compound	theory	highest Γ-point phonon frequency without LO–TO splitting [cm-1]	frequency of the most intense Raman mode in the 120–400 cm⁻¹ range [cm-1]	differential Raman cross-section per unit volume of the most intense peak between 120 and 400 cm⁻¹ [10⁻⁹ per cm and steradian]	combined scattering efficiency of all Raman peaks from 120 to 400 cm⁻¹ (longitudinal optical phonons omitted) [10⁻⁹ per cm and steradian]	peak area of the strongest Raman mode in the 120–400 cm⁻¹ region normalized to the area of the entire spectrum [%]	experiment
carbon dioxide-I	DFT (r2SCAN)	2392	136	33.4	33.4	7	CO2 (alpha-CO2 (cubic), Pa-3): highest zone-centre phonon = 2344 cm⁻¹ (film, 65 K, infrared transmission spectroscopy)